Computed values

diyttrium carbide (Y2C), (11-20) film, about 7 Å thick by GGA-PBE → near-Fermi-level density of states (DOS, window half-width ≈ 0.2 eV) 0.884 states/eV per atom
ordered Zr0.5Ti0.5Si (Pmn21), (010) slab, 13.5 Å film by GGA-PBEsol → near-Fermi-level density of states (DOS, window half-width ≈ 0.2 eV) 0.573 states/eV per atom
IrLi (P-6m2), (11-20) slab, 6.6 Å film by GGA-PBEsol → near-Fermi-level density of states (DOS, window half-width ≈ 0.2 eV) 0.976 states/eV per atom
NiAgCu2 (P-3m1), (10-10) surface, 4.6 Å film by LDA → near-Fermi-level density of states (DOS, window half-width ≈ 0.2 eV) 0.705 states/eV per atom
Pd (Fm-3m) by GGA-PBE → near-Fermi-level density of states (DOS, window half-width ≈ 0.2 eV) 2.107 states/eV per atom, ⟨v_F⟩ 2.929 10⁵ m/s
L12 Fe3Pt (Pm-3m) by LDA → near-Fermi-level density of states (DOS, window half-width ≈ 0.2 eV) 1.428 states/eV per atom, spin polarisation near the Fermi level -6.85 %, highest spin magnetic moment among all atomic sites 2.329 μ_B [observed: ordered moment = 2.7 μB (for Fe)]
TaW (Pm-3m), (110) surface, 9.2 Å film by WC → near-Fermi-level density of states (DOS, window half-width ≈ 0.2 eV) 0.839 states/eV per atom
chromium monoboride (CrB) (Cmcm), (001) slab, 14.5 Å film by GGA-PBEsol → near-Fermi-level density of states (DOS, window half-width ≈ 0.2 eV) 0.707 states/eV per atom, spin polarisation near the Fermi level 5.75 %
O4TaW (Cmmm), (100) slab, 10.5 Å film by GGA-PBEsol → near-Fermi-level density of states (DOS, window half-width ≈ 0.2 eV) 0.453 states/eV per atom
Fe3Re (P63/mmc), (0001) slab, 4.0 Å film by GGA-PBE (remark: doubtful) → near-Fermi-level density of states (DOS, window half-width ≈ 0.2 eV) 1.734 states/eV per atom
tungsten disilicide (WSi2), (110) film, about 9 Å thick, with Ta for the outermost W by GGA-PBEsol → near-Fermi-level density of states (DOS, window half-width ≈ 0.2 eV) 0.660 states/eV per atom
Si2CGe (R3m), (11-20) surface, 5.3 Å film by GGA-PBEsol → near-Fermi-level density of states (DOS, window half-width ≈ 0.2 eV) 0.472 states/eV per atom
CoMn (P-6m2), (11-20) slab, 7.3 Å film by GGA-PBEsol (remark: doubtful) → near-Fermi-level density of states (DOS, window half-width ≈ 0.2 eV) 2.028 states/eV per atom
HfO4W (P4/mmm) by GGA-PBEsol → near-Fermi-level density of states (DOS, window half-width ≈ 0.2 eV) 0.681 states/eV per atom
TiW2 (Fmmm), (100) slab, 6.3 Å film by GGA-PBE → near-Fermi-level density of states (DOS, window half-width ≈ 0.2 eV) 1.256 states/eV per atom
MnZn (Pm-3m) by LDA (VWN) → near-Fermi-level density of states (DOS, window half-width ≈ 0.2 eV) 0.605 states/eV per atom, ⟨v_F⟩ 2.773 10⁵ m/s, spin polarisation near the Fermi level -63.25 %, highest spin magnetic moment among all atomic sites 2.690 μ_B [observed: Mn0.50Zn0.50 (alloy, β1, CsCl type, Pm-3m): ordered moment = 3.4 μB (for Mn, canted, total Mn moment, neutron diffraction)]
C3Ta2V (Immm), (010) slab, 8.7 Å film by GGA-PBE → near-Fermi-level density of states (DOS, window half-width ≈ 0.2 eV) 0.354 states/eV per atom
Si2Sn (I41/amd), (110) slab, 8.7 Å film by GGA-PBE → near-Fermi-level density of states (DOS, window half-width ≈ 0.2 eV) 0.512 states/eV per atom
Ti2GeSi3 (C2) by GGA-PBE → near-Fermi-level density of states (DOS, window half-width ≈ 0.2 eV) 0.370 states/eV per atom
YPdGe (F-43m), (110) surface, 11.4 Å film by GGA-PBEsol (remark: doubtful) → near-Fermi-level density of states (DOS, window half-width ≈ 0.2 eV) 0.604 states/eV per atom
ordered Hf0.5Zr0.5N (P-6m2) by GGA-PBEsol → near-Fermi-level density of states (DOS, window half-width ≈ 0.2 eV) 0.258 states/eV per atom, G_VRH 165.0 GPa, VRH-averaged elastic modulus E 412.6 GPa, elastic stiffness constant C11 529.5 GPa, elastic stiffness constant C12 153.3 GPa, elastic stiffness constant C13 136.7 GPa
LiFeAs (P4/nmm), (100) surface, 3.8 Å film by GGA-PBEsol → near-Fermi-level density of states (DOS, window half-width ≈ 0.2 eV) 0.617 states/eV per atom, spin polarisation near the Fermi level 13.47 %, highest spin magnetic moment among all atomic sites 2.127 μ_B
NiRuSi4 (P4/mmm), (101) slab, 6.4 Å film by GGA-PBEsol → near-Fermi-level density of states (DOS, window half-width ≈ 0.2 eV) 0.422 states/eV per atom
PtPb4 (Ccce) by optB88-vdW → near-Fermi-level density of states (DOS, window half-width ≈ 0.2 eV) 0.478 states/eV per atom